{"formula": "hexagonal perovskite Ba₅Nb₄O₁₅", "xc": "PBE+D3", "formation energy [eV per atom]": -3.0}
{"formula": "zincblende CuCl", "xc": "r²SCAN", "bulk modulus [GPa]": 57, "measured": "bulk modulus 39.3 GPa (sphalerite)"}
{"formula": "L12 CrPt₃", "sg": "Pm3̄m", "xc": "HSE", "spin moment of Cr [μB]": 3.33, "spin moment of Pt [μB]": 0.19, "measured": "ordered moment 2.22 μB (for Cr, 300 K, ordered alloy), ordered moment 0.27 μB (Cu3Au (L1_2) type, for Pt, 298 K, antiparallel to Cr moment, neutron diffraction)"}
{"formula": "beta-Bi₂Mo₂O₉", "xc": "B3LYP", "remark": "of the electrons alone, at long wavelengths", "refractive index": 2.09, "birefringence": 0.0258}
{"formula": "BiCdO₂Cl", "sg": "P2₁/m", "case": "based on the r²SCAN-rVV10 crystal structure", "xc": "r2SCAN+rVV10 with independent particles and HSE06's gap, where absorption reaches 1 per μm", "remark": "by direct transitions alone, 0.18 eV above the indirect gap", "calculated optical gap [eV]": 4.35}
{"formula": "fcc Pd", "xc": "PBEsol, at 300 K with vibrations, on the crystal relaxed again in that", "volume [Å³ per atom]": 15, "measured": "volume 14.75 Å³/atom (diffraction)"}
{"formula": "NaV2O5", "sg": "Pmmn", "xc": "r²SCAN", "spin moment of V [μB]": 0.36}
{"formula": "rock-salt MnO", "sg": "Fm-3m", "xc": "r2SCAN+rVV10", "cohesive energy [eV per atom]": 5.07, "measured": "cohesive energy 219 kcal/mol (six-coordinate structure)"}
{"formula": "La₂O₂Te", "sg": "I4/mmm", "case": "geometry optimized with r2SCAN", "xc": "PBE0", "calculated least direct gap [eV]": 3.72}
{"formula": "CsSmCdSe₃", "sg": "Cmcm", "case": "based on the r²SCAN-rVV10 crystal structure", "xc": "an optimally tuned hybrid", "remark": "4f levels left out", "calculated least direct gap [eV]": 3.77, "measured": "band gap 2.45 eV (single crystal, (001) face)"}
{"formula": "Zr₅Ge₃", "sg": "P6₃/mcm", "xc": "r²SCAN", "formation energy [eV per atom]": -0.9}
{"formula": "LiSrAlF6", "sg": "P-31c", "xc": "B3LYP", "isotropic shear modulus [GPa]": 31.3, "isotropic Young's modulus [GPa]": 80.2, "isotropic Poisson's ratio": 0.282, "elastic constant C11 [GPa]": 100, "elastic constant C12 [GPa]": 36.5, "elastic constant C13 [GPa]": 44.0, "measured": "Young's modulus 109 GPa (trigonal, 300 K)"}
{"formula": "LaB₄", "sg": "P4/mbm", "xc": "B3LYP", "lattice constant a [Å]": 7.341, "lattice constant c [Å]": 4.212, "measured": "a = 7.3, c = 4.17 Å (ThB4 type)"}
{"formula": "Ti2GaN", "sg": "P63/mmc", "xc": "HSE06+D3", "volume [Å³ per atom]": 12}
{"formula": "spinel Ag₂MoO₄", "xc": "r²SCAN", "electronic permittivity": 4.80}
{"formula": "RbAg₂SbS₄", "sg": "P3₂21", "xc": "HSE", "calculated band gap [eV]": 1.9}